Simulation summary

## SrPbSeS (space group R3m, No. 160)
r2SCAN+rVV10 results
calculated E$_{gap}$: 1.98 eV

## Sn$_2$SeBr$_2$ (space group C2/m, No. 12)
HSE06 results
calculated E$_{gap}$: 1.50 eV

## Mg9NiCu8Sn9 (space group I-4m2), no spin
r2SCAN results
calculated E$_{gap}$: 0.00 eV

## NaTl$_2$AlF$_6$ (space group Fm-3m, No. 225)
DD-r2SCANH with spin-orbit coupling results
calculated E$_{gap}$: 7.05 eV

## Rb$_2$Hf$_2$O$_5$ (space group C2/m, No. 12)
HSE06 results
calculated E$_{gap}$: 5.15 eV

## CaY$_2$C$_6$ (space group C2/m, No. 12)
PBEsol results
calculated E$_{gap}$: 0.00 eV

## Sn$_2$Te$_3$I$_4$ (space group P-3m1, No. 164)
HSE06 results
calculated E$_{gap}$: 1.07 eV

## Ho$_2$ScTaO$_7$ (space group Imma, No. 74)
GW (G0W0 from r2SCAN) results
remark: 4f levels left out
calculated E$_{gap}$: 4.96 eV

## LiZrPdTl (space group F-43m, No. 216)
HSE06 results
calculated E$_{gap}$: 0.76 eV

## BaPbZr$_2$O$_6$ (space group R3, No. 146)
HSE06 results
calculated E$_{gap}$: 4.86 eV

## FrLaO$_2$ (space group P6$_3$/mmc, No. 194)
HSE06 results
calculated E$_{gap}$: 4.13 eV

## AgBiHgI$_6$ (space group P312, No. 149)
HSE06 results
calculated E$_{gap}$: 1.95 eV

## ordered Cs$_{0.5}$Li$_{0.5}$Cl (space group P4/nmm, No. 129)
r2SCAN results
calculated E$_{gap}$: 5.90 eV

## Li$_2$MgZnSb$_2$ (space group I-42d, No. 122)
HSE06 results
calculated E$_{gap}$: 1.53 eV

## CaPb$_2$AuO$_6$ (space group Cmmm, No. 65)
r2SCAN results
calculated E$_{gap}$: 0.00 eV

## sodium tetrachloroiodate (NaICl$_4$) (space group C2/m, No. 12)
HSE06 results
calculated E$_{gap}$: 3.30 eV

## Cs2BaO2 (space group I-42d)
HSE06 results
calculated E$_{gap}$: 3.05 eV

## Sr$_2$GaNbO$_6$ (space group R-3m, No. 166)
DD-r2SCANH with spin-orbit coupling results
calculated E$_{gap}$: 4.46 eV
experimental value: Sr2GaNbO6 (I4/m): band gap = 3.8 eV (powder, diffuse reflectance)

## KCa$_2$YO$_4$ (space group Cmmm, No. 65)
HSE06 results
calculated E$_{gap}$: 5.16 eV

## LiSbP2Se6 (space group P21)
r2SCAN+rVV10 results
calculated E$_{gap}$: 1.58 eV

## In2SeS (space group C2/c)
r2SCAN+rVV10 results
calculated E$_{gap}$: 0.53 eV

## niobium dioxyfluoride (NbO$_2$F) (space group Cc, No. 9)
r2SCAN results
calculated E$_{gap}$: 2.66 eV
experimental value: NbO2F (alloy, Pm-3m): band gap = 3.1 eV (diffuse reflectance)

## Ca$_2$AlSi$_3$ (space group Fmmm, No. 69)
r2SCAN results
calculated E$_{gap}$: 0.00 eV

## α-sodium antimony disulfide
DD-r2SCANH with spin-orbit coupling results
calculated E$_{gap}$: 1.60 eV
experimental value: band gap = 1.73 eV (monoclinic, powder, 300 K, UV-Vis diffuse reflectance)